DFT results

With DFT (PBEsol), we obtain for Co1 Pd2 Si6 in Immm (2.5 GPa) a computed E_gap of 0.00 eV.

Calculations on SiGe in P3m1 with Tersoff (force field) yield a V/N of 21.3 Å3/atom.

With HSE06@PBE, we obtain for Cd2 S1 Se1 in P-4m2 ([100] axis strained by +2%, remaining dimensions unchanged) a computed Eg^dir of 1.418 eV.

With hybrid DFT (HSE06), we obtain for Cu2 S1 Se1 in P-6m2 (4 GPa) a computed E_gap of 0.00 eV.

Calculations on B3 AlSb ([111] axis strained by +1%, remaining dimensions unchanged) with hybrid DFT (HSE06) (remark: doubtful: the k-points may have missed a band edge, or a crossing of bands) yield a computed E_gap of 1.74 eV. Experiment gives unstrained AlSb (F-43m) a band gap of 1.6 eV.

With PET-OMat-S+D3(BJ) (machine-learned potential), we obtain for Br3 Cl1 Li4 in Pm-3m (+2.25% shear, axes [001] and [110]) an elastic strain energy of 0.651 meV atom⁻¹ and a shear stress τ of 0.507 GPa.

With rev-vdW-DF2, we obtain for C4 Ge2 Pb3 Sn3 in P3m1 a heat of formation of 0.92 eV per atom.

Calculations on scheelite-type NaO4I in I41/a with GW (G₀W₀@PBE) yield a computed Eg^dir of 4.365 eV.